Compound & Symmetry & System & Method & Remark & Result & measured \\
\hline
cubic cadmium palladium boride (Cd$_{2}$Pd$_{6}$B) & Fm$\bar{3}$m & - & HSE03 & - & density of electronic states g(E) within roughly 0.2 eV on either side of the Fermi level 0.205 states/eV per atom & - \\
cubic intermetallic LaAgZn$_{2}$ & Fm$\bar{3}$m & - & r2SCAN & - & density of electronic states g(E) within roughly 0.2 eV on either side of the Fermi level 0.414 states/eV per atom; mean carrier speed at the Fermi energy 4.934 10⁵ m/s; G$_{H}$ 13.82 GPa; E$_{VRH}$ 38.82 GPa; C$_{11}$ 93.38 GPa; C$_{12}$ 54.78 GPa & - \\
cubic intermetallic Pd$_{3}$Al & Fm$\bar{3}$m & - & optB86b-vdW & - & density of electronic states g(E) within roughly 0.2 eV on either side of the Fermi level 0.389 states/eV per atom; mean carrier speed at the Fermi energy 6.245 10⁵ m/s & - \\
monoclinic tin rhenium selenide (SnReSe$_{4}$) & C2/m & - & r2SCAN+rVV10 & - & density of electronic states g(E) within roughly 0.2 eV on either side of the Fermi level 0.418 states/eV per atom; spin polarization ratio near the Fermi energy 35.54 % & - \\
cubic intermetallic HfMnCoSn & F$\bar{4}$3m & lattice parameters set to TiMnCoSn values & LDA & - & density of electronic states g(E) within roughly 0.2 eV on either side of the Fermi level 0.222 states/eV per atom; mean carrier speed at the Fermi energy 1.764 10⁵ m/s; maximum atom-resolved spin moment 0.000 Bohr magnetons & - \\
CrCl3 & Pm-3m & - & optB86b-vdW+U & - & density of electronic states g(E) within roughly 0.2 eV on either side of the Fermi level 1.175 states/eV per atom; mean carrier speed at the Fermi energy 1.843 10⁵ m/s; spin polarization ratio near the Fermi energy 92.49 %; maximum atom-resolved spin moment 4.198 Bohr magnetons & CrCl3 (hexagonal): ordered moment 2.7 μB (for Cr, neutron diffraction) \\
hexagonal zirconium oxide (Zr$_{3}$O) & P6$_{3}$22 & (11$\bar{2}$0) biaxial strain, ε = +1.5% & r2SCAN & - & density of electronic states g(E) within roughly 0.2 eV on either side of the Fermi level 0.653 states/eV per atom; strain-induced change in total energy 4.850 meV/atom; mean in-plane stress σ$_{∥}$ (positive = tensile) 2.849 GPa & - \\
tetragonal Tl$_{2}$AsBi & I$\bar{4}$2d & (110) biaxial strain, ε = +1.2% & SG4 & - & density of electronic states g(E) within roughly 0.2 eV on either side of the Fermi level 0.187 states/eV per atom & - \\
GeSeTe & - & 2D sheet & r2SCAN+rVV10 & - & density of electronic states g(E) within roughly 0.2 eV on either side of the Fermi level 0.527 states/eV per atom & - \\
tetragonal intermetallic CrPt$_{6}$Bi & P4/mmm & - & PBEsol & - & density of electronic states g(E) within roughly 0.2 eV on either side of the Fermi level 1.107 states/eV per atom; spin polarization ratio near the Fermi energy 54.45 %; maximum atom-resolved spin moment 2.864 Bohr magnetons; magnetocrystalline anisotropy energy density (positive for an easy axis) 2.937 MJ/m³; local orbital moment on the most magnetic species 0.206 Bohr magnetons & - \\
cubic intermetallic V$_{2}$CoMg & F$\bar{4}$3m & - & WC & - & density of electronic states g(E) within roughly 0.2 eV on either side of the Fermi level 0.527 states/eV per atom; mean carrier speed at the Fermi energy 1.707 10⁵ m/s; spin polarization ratio near the Fermi energy -47.08 %; maximum atom-resolved spin moment 1.827 Bohr magnetons & - \\
tetragonal La$_{2}$Fe$_{2}$O$_{3}$S$_{2}$ & I4/mmm & uniaxially strained by +2.4% along [110], zero transverse strain & r2SCAN & doubtful: the average over energy may be far from the value at the Fermi level itself, and can even change the other way & density of electronic states g(E) within roughly 0.2 eV on either side of the Fermi level 0.269 states/eV per atom & - \\
La2Ni4ZnGa3 & P-4m2 & -2.4% uniaxial strain along [110] & SCAN+rVV10 & - & density of electronic states g(E) within roughly 0.2 eV on either side of the Fermi level 0.768 states/eV per atom & - \\
cubic intermetallic Co$_{3}$NiAl$_{4}$ & Im$\bar{3}$m & lattice parameters set to Co$_{3}$PtAl$_{4}$ values & r2SCAN & - & density of electronic states g(E) within roughly 0.2 eV on either side of the Fermi level 0.356 states/eV per atom; spin polarization ratio near the Fermi energy 29.13 %; maximum atom-resolved spin moment 0.772 Bohr magnetons & - \\
CrRu3 & Pmm2 & - & PBEsol & - & density of electronic states g(E) within roughly 0.2 eV on either side of the Fermi level 0.980 states/eV per atom; mean carrier speed at the Fermi energy 3.917 10⁵ m/s & - \\
orthorhombic chromium iridium telluride (CrIrTe) & Cmcm & under 6 GPa pressure & LDA & - & density of electronic states g(E) within roughly 0.2 eV on either side of the Fermi level 0.435 states/eV per atom & - \\
hexagonal intermetallic Y$_{3}$Pt$_{2}$Au$_{3}$ & P$\bar{6}$2m & - & TPSS & - & density of electronic states g(E) within roughly 0.2 eV on either side of the Fermi level 0.647 states/eV per atom & - \\
tetragonal manganese cobalt silicide (Mn$_{2}$CoSi) & I4/mmm & - & LDA & - & density of electronic states g(E) within roughly 0.2 eV on either side of the Fermi level 0.664 states/eV per atom; spin polarization ratio near the Fermi energy 86.92 %; G$_{H}$ 121.9 GPa; E$_{VRH}$ 316.2 GPa; C$_{11}$ 448.1 GPa; C$_{12}$ 126.8 GPa & - \\
trigonal lanthanum platinum aluminum oxide (LaPtAlO$_{6}$) & P312 & -3% biaxial strain in (10$\bar{1}$0), no Poisson relaxation & BLYP & - & density of electronic states g(E) within roughly 0.2 eV on either side of the Fermi level 0.889 states/eV per atom; strain-induced change in total energy 22.44 meV/atom; mean in-plane stress σ$_{∥}$ (positive = tensile) -9.220 GPa & - \\
tetragonal intermetallic Ca$_{2}$MgHgBi$_{4}$ & I$\bar{4}$m2 & - & PBEsol & doubtful: the k-mesh, or the interpolation on it, may be too coarse & density of electronic states g(E) within roughly 0.2 eV on either side of the Fermi level 0.222 states/eV per atom & - \\
orthorhombic zirconium molybdenum carbide (ZrMo$_{2}$C$_{2}$) & Immm & - & r2SCAN & - & density of electronic states g(E) within roughly 0.2 eV on either side of the Fermi level 0.553 states/eV per atom & - \\
tetragonal intermetallic W$_{2}$AuAl & I4/mmm & - & LDA & - & density of electronic states g(E) within roughly 0.2 eV on either side of the Fermi level 0.638 states/eV per atom; mean carrier speed at the Fermi energy 4.365 10⁵ m/s & - \\
tetragonal intermetallic Ti$_{5}$Ru$_{3}$ & P4/mmm & (100) biaxial strain, ε = +1.6% & HSE06 & - & density of electronic states g(E) within roughly 0.2 eV on either side of the Fermi level 0.525 states/eV per atom & - \\
tetragonal intermetallic Hf$_{5}$Bi$_{4}$ & I4/m & +1.6% biaxial strain in (001), no Poisson relaxation & r2SCAN & - & density of electronic states g(E) within roughly 0.2 eV on either side of the Fermi level 0.887 states/eV per atom; strain-induced change in total energy 5.004 meV/atom; mean in-plane stress σ$_{∥}$ (positive = tensile) 1.911 GPa & - \\
trigonal hafnium scandium gallium nitride (Hf$_{6}$ScGaN) & P3m1 & - & HISS & - & density of electronic states g(E) within roughly 0.2 eV on either side of the Fermi level 0.529 states/eV per atom & - \\
C3Si7 & Cm & +2.4% biaxial strain in the (001) plane & r2SCAN & - & density of electronic states g(E) within roughly 0.2 eV on either side of the Fermi level 0.086 states/eV per atom; mean in-plane stress σ$_{∥}$ (positive = tensile) 6.859 GPa & - \\
orthorhombic intermetallic Ni$_{2}$Pd$_{2}$Sn$_{3}$ & Amm2 & - & vdW-DF2 & doubtful: it relaxed to a cell whose proportions differ from the given one's by over 8% & density of electronic states g(E) within roughly 0.2 eV on either side of the Fermi level 0.573 states/eV per atom & - \\
rhombohedral iron zinc lead oxide (FeZnPb$_{2}$O$_{6}$) & R3 & - & r2SCAN & - & density of electronic states g(E) within roughly 0.2 eV on either side of the Fermi level 0.181 states/eV per atom; spin polarization ratio near the Fermi energy -82.54 %; maximum atom-resolved spin moment 3.977 Bohr magnetons & - \\
hexagonal Mn$_{3}$Sn & P6$_{3}$/mmc & - & r2SCAN+rVV10 & - & density of electronic states g(E) within roughly 0.2 eV on either side of the Fermi level 0.771 states/eV per atom; spin polarization ratio near the Fermi energy -51.58 %; maximum atom-resolved spin moment 3.794 Bohr magnetons & ordered moment 3 μB (hexagonal, AB-stacked breathing kagome, for Mn, neutron diffraction) \\
monoclinic manganese iridium oxide (MnIrO$_{4}$) & P2/m & - & r2SCAN+SOC & - & density of electronic states g(E) within roughly 0.2 eV on either side of the Fermi level 0.332 states/eV per atom; maximum atom-resolved spin moment 3.014 Bohr magnetons; largest magnitude of the atomic orbital moment μ$_{L}$ 0.272 Bohr magnetons & - \\
AlB2-type TiB2 & P6/mmm & +1.2% uniaxial strain along [11-20] & r2SCAN & - & density of electronic states g(E) within roughly 0.2 eV on either side of the Fermi level 0.130 states/eV per atom; strain-induced change in total energy 2.445 meV/atom; uniaxial stress (tension positive) 7.623 GPa & - \\
tetragonal intermetallic ErZrBi & P4/nmm & under 6 GPa pressure & r2SCAN & doubtful & density of electronic states g(E) within roughly 0.2 eV on either side of the Fermi level 2.117 states/eV per atom & - \\